Within PBEsol, In3SbTe2 (Immm) (remark: without LO-TO splitting) is found to have a maximum zone-center phonon frequency (no LO-TO splitting) of 129 1/cm.

Ca3SnSe4 (Pm-3m) was studied in PET-OMAD-S (machine-learned potential), where its volume equals 25.6 Å^3/atom.

Within MACE-MPA-0 (machine-learned potential), cesium silver sulfide (CsAgS) (P-6m2) (remark: without LO-TO splitting) is found to have a maximum zone-center phonon frequency (no LO-TO splitting) of 151 1/cm.

CoAgSn4 (P4/mmm) was studied in LDA, where its volume equals 21.2 Å^3/atom.

HgBe3S2Se2 (Pmm2) was studied in MACE-MPA-0 (machine-learned potential), where its volume equals 18.7 Å^3/atom.

Within r²SCAN+SOC, the Ta-W-Ti compound TaW2Ti (Pm) is found to have an electronic DOS in a window of about ±0.2 eV centered on the Fermi energy of 0.976 states/eV per atom and an average v_F of 3.942 10⁵ m/s.

Within WC, sodium aluminum iodide (Na2AlI3) (Immm) is found to have a calculated band gap of 1.56 eV.

ordered CdS0.25Se0.5Te0.25 (R3m) was studied in HISS, where its calculated band gap equals 0.00 eV.

lanthanum telluride (LaTe2) (C2/m) was studied in RS-DDH, where its calculated band gap equals 0.91 eV.

Hf3Te2 (I4/mmm) (+0.75% biaxial strain in the (001) plane) was studied in rVV10, where its volume equals 25.9 Å^3/atom.

Within HSE06, RuNiGaMg (Pmmm) (remark: without LO-TO splitting) is found to have a maximum zone-center phonon frequency (no LO-TO splitting) of 371 1/cm.

Rb2NaRhBr6 (P-3m1) was studied in r²SCAN, where its CBM effective mass equals 1.11 m_e.

Within WC, Zn6HgS6Se (R3m) is found to have a volume of 20.9 Å^3/atom.

TeSe3O8 (Ama2) (-2% [010] uniaxial strain) was studied in HSE06+D3(BJ), where its lowest zone-center optical phonon frequency (negative if imaginary) equals 28.07 1/cm.

VNIF3 (P-1) was studied in mBEEF (remark: doubtful), where its directional harmonic mean hole mass ⟨1/m_h*⟩⁻¹ equals 2.971 m_e.

ZrNbC (P-62m) (on the lattice of ZrWC) was studied in LAK, where its electronic DOS in a window of about ±0.2 eV centered on the Fermi energy equals 0.718 states/eV per atom.

ScCoFeGe2 (I-4m2) (-1.5% biaxial strain in the (001) plane) was studied in r²SCAN, where its lowest zone-center optical phonon frequency (negative if imaginary) equals 139.5 1/cm.

ordered Mo0.5W0.5Pt5 (C2/m) was studied in HSE06, where its electronic DOS in a window of about ±0.4 eV centered on the Fermi energy equals 0.689 states/eV per atom and its excess enthalpy over a mechanical mixture of Cmmm WPt5 and Cmmm MoPt5 equals -0.235 meV/atom.

Within r²SCAN+D3(BJ), BTe (P-3m1) is found to have a D_calc of 5.460 g cm⁻³, a mean distance to the closest neighbouring atom of 1.988 Å, an a of 3.569 Å, a length of lattice vector c of 7.633 Å and a mean Te-site bond distance (CN = 3) of 2.300 Å.

Within r²SCAN, the Sc-In-Al-Ga compound Sc6In4AlGa (I4/mmm) is found to have a D_calc of 5.410 g cm⁻³, a mean distance to the closest neighbouring atom of 3.036 Å, an a of 4.470 Å, a length of lattice vector c of 25.36 Å, an average nearest-neighbor distance around Al (CN = 12) of 3.018 Å and an average nearest-neighbor distance around Ga (CN = 12) of 3.018 Å.

calcium manganese chromium selenide (CaMnCr4Se8) (F-43m) (-1% [111] uniaxial strain) was studied in HLE16, where its net magnetic moment μ equals 1.21 μ_B/atom.

Within r²SCAN+rVV10, InFeB2O6 (R-3) (remark: not the ground state; doubtful) is found to have a CBM effective mass of 3.25 m_e.

Within PBEsol, the Ni-Cu-In compound Ni2CuIn (I4/mmm) is found to have an elastic Debye temperature θ_D of 358.5 K.

Within r²SCAN, CdSe (R3m) (-2% uniaxial strain along [1-100]) (remark: without LO-TO splitting) is found to have a maximum zone-center phonon frequency (no LO-TO splitting) of 199 1/cm.

Within GW (G0W0@r²SCAN), Sn3PtS7Te (R3m) is found to have a calculated lowest direct band-gap energy E_dir of 1.138 eV.

Within CHGNet 0.3.0 (machine-learned potential), the Ti-Co-Ir compound Ti3Co2Ir3 (P-62m) (under uniaxial strain of -3.6% in the [0001] direction, other dimensions fixed) is found to have a lowest zone-center optical phonon frequency (negative if imaginary) of 59.23 1/cm.

InAl4P3As2 (I-4m2) (on the lattice of InGa4P3As2) was studied in GFN1-xTB (tight binding) (remark: without LO-TO splitting), where its maximum zone-center phonon frequency (no LO-TO splitting) equals 381 1/cm.

Within PET-OMat-S (machine-learned potential), ordered Sr2AsBr0.5I0.5 (R-3m) is found to have a volume of 35.4 Å^3/atom.

AgZn2Ga (R3m) (+2.25% shear strain between [1-100] and [11-20]) was studied in r²SCAN, where its lowest zone-center optical phonon frequency (negative if imaginary) equals 54.01 1/cm.

Within optB88-vdW, yttrium molybdenum niobium silicide (Y2MoNbSi2) (P-4m2) is found to have an electronic DOS in a window of about ±0.2 eV centered on the Fermi energy of 0.702 states/eV per atom and a highest spin moment of any atom of 0.083 Bohr magnetons.

scheelite-type ScVO4 was studied in DD-r²SCANH, where its calculated lowest direct band-gap energy E_dir equals 4.384 eV. In the lab, ScVO4 (I41/amd) shows an optical gap of 3.49 eV (77 K, lowest band of the luminescence excitation spectrum).

Within HSE06, Hf2VSe4Te2 (P3m1) is found to have an electronic DOS in a window of about ±0.2 eV centered on the Fermi energy of 0.183 states/eV per atom, a spin polarization near the Fermi level of 47.31 % and a highest spin moment of any atom of 1.831 Bohr magnetons.